Crystal & Space group & System & Method & Remark & Result & experiment \\
\hline
rutile SnO$_2$ & - & - & LDA & doubtful & mean electronic relative permittivity 4.459; long-wavelength refractive index (mean over directions) 2.112 & electronic permittivity = 4.05 (average over crystal directions), refractive index = 1.997 (tetragonal, 293 K) \\
MgCdZn$_2$Te$_4$ & #156 & - & PBE & - & hole mass (harmonic mean over directions) 0.247 m_e & - \\
Au4Ga4SSe7 & P3m1 & - & r²SCAN+D3(BJ) & - & density of states within about 0.4 eV of the Fermi level 0.309 states/eV per atom & - \\
Co2RuSi & Fm-3m & - & LDA & - & density of states within about 0.2 eV of the Fermi level 1.622 states/eV per atom; mean Fermi velocity 1.751 10⁵ m/s; spin polarisation near the Fermi level -56.43 %; largest spin moment on one atom 1.162 μB & - \\
ordered Ge$_{0.75}$Si$_{0.25}$O$_2$ & #12 & [100] axis strained uniaxially by +2.25% & PBE+D3(BJ) & - & hole mass (harmonic mean over directions) 1.426 m_e & - \\
Mg$_2$PI & #160 & - & PBE+D3(BJ) & - & bulk modulus 29 GPa & - \\
ThRh & Cmcm & - & AM05 & - & density of states within about 0.2 eV of the Fermi level 0.599 states/eV per atom; mean Fermi velocity 5.697 10⁵ m/s & - \\
NaS & #194 & - & HSE06 & - & theoretical band gap 0.0 eV & - \\
TiNbCN & #123 & - & PBEsol & - & density of states within about 0.2 eV of the Fermi level 0.364 states/eV per atom; mean Fermi velocity 7.493 10⁵ m/s & - \\
scheelite SrWO$_4$ & - & under 8 GPa pressure & r2SCAN & - & volume 13 Å³/atom & - \\
ZrTiVN$_3$ & #156 & - & rSCAN & doubtful: it includes the strain energy of another functional's geometry & energy of formation -1.7 eV/atom & - \\
cubic CsPbBr3 & Pm-3m & +1.5% biaxial strain in the (001) plane & AM05 & doubtful & energy relative to the unstrained cell 3.020 meV/atom & - \\